First-principles data

Crystal  Symmetry  Case  Theory  Remark  Result  measured
MgTa2O6  P42/mnm  (001) surface, 4.6 Å film  DFT (PBEsol)  -  average nearest-neighbor distance ⟨d_NN⟩ 1.873 Å; extent of the slab's atomic coordinates along the surface normal 4.080 Å; minimum interatomic distance 1.821 Å  -
CoNiAl2  No. 225  Ag-for-Co substitution (Ag_Co), on 1 of 8 sublattice sites  r2SCAN meta-GGA  -  mean density of states in a window of roughly ±0.4 eV centred on E_F 0.275 states/eV per atom; spin polarization P close to the Fermi level 6.68 %; net spin magnetization integrated over the cell 9.257 Bohr magnetons; largest on-site spin moment 1.200 Bohr magnetons  -
BiSbSeTe2  -  Si-for-Sb substitution (Si_Sb) in a sheet, on 1 of 4 sublattice sites  HSE06 hybrid DFT  doubtful  net spin magnetization integrated over the cell 1 Bohr magnetons  -
Th2S3-type titanium(III) oxide(100) surface  -  7.8 Å slab  DFT (PBEsol)  -  specific surface energy 1.07 J m⁻²  -
rock-salt ScP  Fm-3m  -  DFT (PBEsol)  -  average volume per atom 18.1 Å^3/atom  volume = 18.74 Å³/atom (diffraction)
As2S2Se  No. 109  -  r2SCAN+D3(BJ)  -  average electron effective mass 1.85 m_0  -
Zn4Te2SeS  No. 111  -  DFT (PBE)  -  isotropic aggregate V_P 4.141 km/s; transverse sound velocity v_t of the polycrystalline aggregate 2.266 km/s; Debye temperature (elastic) 254.6 K  -
zinc-blende gallium nitride(110) surface  -  4.8 Å slab  PET-OMAD-S (machine-learned potential)  -  specific surface energy 1.94 J m⁻²  -
SnPt2S6  No. 12  freestanding sheet, thickness 1 layer  r2SCAN+D3(BJ)  -  E_vac − E_CBM 4.69 eV  -
PbBrI  No. 156  -  rev-vdW-DF2  -  average volume per atom 38.7 Å^3/atom  -
ZnNi3O4  No. 221  -  r2SCAN meta-GGA  not the ground state  largest on-site spin moment 1.702 Bohr magnetons  -
Si2CGe  No. 160  neutral vacant Ge site (Va_Ge), cell size N_atoms = 28  DFT (PBEsol)  -  mean density of states in a window of roughly ±0.4 eV centred on E_F 0.165 states/eV per atom  -
epsilon-indium monoselenide  -  -  DFT-LDA  doubtful: the gap is so narrow that the bands may be crossed or inverted  theoretical minimum vertical band gap 0.090 eV  band gap = 1.31 eV (4 K, near-band-edge photoluminescence peak)
FeB-type hafnium monosilicide(001) surface  No. 62  5.2 Å slab  DFT (PBE)  -  mean density of states in a window of roughly ±0.2 eV centred on E_F 0.927 states/eV per atom  -
Ga2AlNP2  No. 8  -  DFT (PBE)  -  isotropic aggregate V_P 6.720 km/s; transverse sound velocity v_t of the polycrystalline aggregate 3.902 km/s; Debye temperature (elastic) 498.5 K  -
D03 triiron aluminide  -  Zn-for-Al substitution (Zn_Al), on 1 of 8 sublattice sites  DFT (PBEsol)  -  substitution energy 1.12 eV  -